In experiments on undoped MgGeO3 (Pbca), the optical gap is 5.68 eV (polycrystal, 295 K, diffuse reflectance). With HSE06, we obtain for substitutional Co on the Mg site (Co_{Mg}) in ilmenite-type MgGeO3 (space group R-3) (25% Co substitution) a calculated maximum gap around the Fermi energy of 4.580 eV, a calculated ε(lowest unoccupied) − ε(highest occupied) of 4.580 eV, a total spin magnetic moment of the cell of 3 μB and a largest single-site spin moment (m_max) of 2.673 μB.
Calculations on Ba substituting for K in K2SrCd2O4 (space group C2/m) (1 in 6) with HSE06 yield a calculated maximum gap around the Fermi energy of 2.391 eV and a calculated ε(lowest unoccupied) − ε(highest occupied) of 0.000 eV.
Calculations on substitutional In on the Ge site (In_{Ge}) (site 2 of 2) in Ge2Bi2Te5 (space group R3m) (1 out of 8) with rVV10 yield a calculated maximum gap around the Fermi energy of 0.297 eV and a calculated ε(lowest unoccupied) − ε(highest occupied) of 0.000 eV.
With HSE06, we obtain for substitutional Bi on the Po site (Bi_{Po}) in Cs2PoI6 (space group Fm-3m) (1 out of 4) a calculated maximum gap around the Fermi energy of 1.799 eV, a total spin magnetic moment of the cell of 1 μB and a largest single-site spin moment (m_max) of 0.098 μB.
With PBEsol, we obtain for Ag substituting for Mg in Mg2InSbN4 (space group Pmn21) (1 in 16) a calculated maximum gap around the Fermi energy of 0.392 eV and a calculated ε(lowest unoccupied) − ε(highest occupied) of 0.099 eV.
Experiment gives Mg2SiO4 (Pnma) an optical gap of 8.4 eV (optical absorption and reflectivity). With DD-RSH-CAM, we obtain for gamma-Mg2SiO4 a calculated maximum gap around the Fermi energy of 9.317 eV and a calculated ε(lowest unoccupied) − ε(highest occupied) of 9.317 eV.
When undoped SnPSe3 (P21/c) is measured, the band gap is 1.73 eV (single crystal). With optB88-vdW, we obtain for substitutional Te on the Se site (Te_{Se}) (site 2 of 3) in SnPSe3 (space group P2_1/c) (1 out of 24) a calculated maximum gap around the Fermi energy of 1.522 eV and a calculated ε(lowest unoccupied) − ε(highest occupied) of 1.522 eV.
When undoped AlAs (F-43m) is measured, the band gap is 2.17 eV (298 K). With PBEsol, we obtain for Si substituting for As in AlAs (space group P42/mnm) (1 in 16) a calculated maximum gap around the Fermi energy of 1.083 eV and a calculated ε(lowest unoccupied) − ε(highest occupied) of 0.000 eV.
With rVV10, we obtain for ZrSn2S6 (space group P-31m) a calculated maximum gap around the Fermi energy of 0.243 eV and a calculated ε(lowest unoccupied) − ε(highest occupied) of 0.243 eV.
Calculations on a neutral Al-on-Sc antisite (site 1 of 3) in Sc4In3AlN8 (space group Pmm2) (32-atom cell) with SCAN0 yield a calculated maximum gap around the Fermi energy of 2.689 eV and a calculated ε(lowest unoccupied) − ε(highest occupied) of 2.689 eV.
With PBEsol, we obtain for substitutional W on the Mg site (W_{Mg}) in calcium titanate-type MgAl2O4 (1 out of 6) a calculated maximum gap around the Fermi energy of 3.565 eV and a calculated ε(lowest unoccupied) − ε(highest occupied) of 0.564 eV.
Experiment gives undoped CdGeAs2 (I-42d) a band gap of 0.53 eV. Calculations on substitutional C on the Ge site (C_{Ge}) in chalcopyrite CdGeAs2 (1 out of 8) with B1WC (remark: doubtful: the run may have ended in a false, metastable or unconverged electronic or spin state) yield a calculated maximum gap around the Fermi energy of 0.204 eV and a calculated ε(lowest unoccupied) − ε(highest occupied) of 0.204 eV.